Simulation summary

## Zr-Nb-Mo-Ir compound ZrNbMoIr in F$\bar{4}$3m, cubic
PBEsol results
bulk modulus: 227 GPa

## Na$_{2}$Mg$_{2}$SbAs in P4/nmm, tetragonal, periodic 2/2 multilayer
HSE06 results
volume: 25.1 Å³/atom

## Cd$_2$MgSeSTe in Cm, monoclinic, +2% isotropic strain within the (001) plane
PBEsol results
remark: without LO-TO splitting
highest zone-center phonon: 319 cm-1

## BaBiAsO6 in P312
PBEsol results
shear modulus (Hill average): 38.33 GPa
Young's modulus (Hill average): 100.9 GPa
elastic constant C11: 189.1 GPa
elastic constant C12: 97.42 GPa
elastic constant C13: 49.25 GPa

## CaB$_{2}$SiO$_{6}$ in R$\bar{3}$, rhombohedral, +2% biaxial strain parallel to (11$\bar{2}$0), zero out-of-plane strain
r2SCAN results
energy relative to the unstrained cell: 8.154 meV/atom
mean in-plane stress, positive in tension: 6.590 GPa

## Cs$_{4}$SeS$_{5}$ in Cm, monoclinic
PET-MAD-S 1.6 (machine-learned potential) results
formation energy: -1.02 eV/atom

## Zr2PdNi3Al2 in P3m1
HSE06 results
calculated band gap: 0.00 eV

## ZrTiGe$_{2}$Te$_{2}$ in P4mm, tetragonal
PBEsol results
volume: 19.9 Å³/atom

## Na$_{2}$MgHfTe$_{4}$ (sodium magnesium hafnium telluride) in P2/m, monoclinic
PBEsol results
lowest optical phonon at the zone centre (negative if imaginary): 32.14 cm⁻¹

## Sc$_{2}$SeS in R$\bar{3}$m, rhombohedral
PET-OMat-S (machine-learned potential) results
formation energy: -1.75 eV/atom

## CuCd$_{2}$GaSe$_{4}$ (copper cadmium gallium selenide) in I$\bar{4}$, tetragonal, ε$_{biax}$ = -3.6% in the (110) plane
LDA results
energy relative to the unstrained cell: 20.23 meV/atom
mean in-plane stress, positive in tension: -3.723 GPa

## W-Mo-Ru compound W$_{2}$MoRu in Fm$\bar{3}$m, cubic
r²SCAN+rVV10+SOC results
density of states within about 0.2 eV of the Fermi level: 0.962 states/eV per atom
mean Fermi velocity: 3.832 10⁵ m/s

## CdZn2SeTe2 in I-4m2
r²SCAN+SOC results
volume: 28.6 Å³/atom

## Lu$_{2}$SbTe in P4/mmm, tetragonal
WC results
remark: without LO-TO splitting
highest zone-center phonon: 162 cm-1

## Pt-Ni-Cu-Al compound PtNiCuAl$_{3}$ in P3m1, trigonal
HSE06 results
formation energy: -0.73 eV/atom

## wurtzite InP in P63mc
r2SCAN results
lattice constant a: 4.168 Å
lattice constant c: 6.843 Å
density: 4.704 g/cm³
mean distance to the nearest neighbour: 2.555 Å
shortest distance from P to its first shell of neighbours: 2.555 Å
longest distance from P to its first shell of neighbours: 2.563 Å
experiment: InP (P63mc): a = 4.142, c = 6.801 Å (nanostructure, X-ray diffraction); InP (zincblende, F-43m): density 4810 kg/m³ (298 K)

## brannerite-type copper metavanadate in C2/m, monoclinic
r2SCAN results
largest spin moment on one atom: 0.680 μB
experiment: CuV2O6 (triclinic, P-1): ordered moment 0.7 μB (for Cu, 0 K, powder neutron diffraction with NMR extrapolation)

## InAl$_{3}$P$_{2}$Sb$_{2}$ in R3m, rhombohedral
PBEsol results
bulk modulus: 62 GPa

## ZrTaSeTe$_{3}$ in P3m1, trigonal, ε$_{biax}$ = +0.5% in the (0001) plane
rVV10 results
remark: without LO-TO splitting
highest zone-center phonon: 236 cm-1

## Zn$_{2}$SnSe$_{4}$ (zinc tin selenide) in I$\bar{4}$, tetragonal
HSE06 results
calculated smallest direct gap: 1.754 eV

## Al$_{6}$AsSb$_{5}$ in Pmm2, orthorhombic
r2SCAN results
density: 4.137 g/cm³
mean distance to the nearest neighbour: 2.605 Å
lattice constant a: 4.312 Å
lattice constant b: 12.95 Å
lattice constant c: 6.079 Å
mean distance from the Al site to its 4 nearest neighbours: 2.640 Å

## Sr-Ca-Ag-In compound Sr$_{5}$CaAg$_{4}$In$_{2}$ in C2/m, monoclinic
HSE06 results
volume: 31.0 Å³/atom

## Mg$_{2}$Zn$_{2}$Se$_{3}$Te in Cm, monoclinic
HSE06 results
calculated band gap: 1.19 eV

## D022 vanadium trialuminide in I4/mmm, tetragonal
PET-OMat-S (machine-learned potential) results
remark: without LO-TO splitting
highest zone-center phonon: 384 cm-1

## Pt3Ni2 in C2/m, on the lattice of Rh3Ni2
HISS results
density of states within about 0.2 eV of the Fermi level: 0.333 states/eV per atom
spin polarisation near the Fermi level: -37.95 %
largest spin moment on one atom: 1.026 μB

## Ni$_{2}$NbPO$_{7}$ in Cm, monoclinic
r²SCAN+rVV10 results
remark: not the ground state
magnetic moment: 0.36 μB/atom

## Na$_{2}$InGaH$_{4}$ (sodium indium gallium hydride) in Amm2, orthorhombic, +2.4% strain along the [001] axis, no transverse cell relaxation
HSE06 results
calculated smallest direct gap: 1.489 eV
energy relative to the unstrained cell: 1.183 meV/atom
uniaxial stress, positive in tension: 0.943 GPa

## KAlS$_{2}$ (potassium aluminum sulfide) in I$\bar{4}$2d, tetragonal
PBEsol results
bulk modulus: 33 GPa

## Ag-Cu-Sn compound AgCu$_{2}$Sn$_{4}$ in R$\bar{3}$m, rhombohedral
HSE06 results
formation energy: 0.04 eV/atom

## Zr5TiO6 in P-6
HSE06 results
highest zone-centre vibration of the computed cell: 557.5 cm⁻¹
energy of mixing from TiO and ZrO in the P-62m structure: 21.58 meV/atom

## selenium disulfide (SeS$_{2}$) in C2, monoclinic, under uniaxial strain of +1% in the [010] direction
r²SCAN+D3(BJ) results
mean transverse strain: -0.344 %

## Ba-Au-Bi compound Ba$_{2}$AuBi in Fm$\bar{3}$m, cubic
r2SCAN results
lowest optical phonon at the zone centre (negative if imaginary): 34.41 cm⁻¹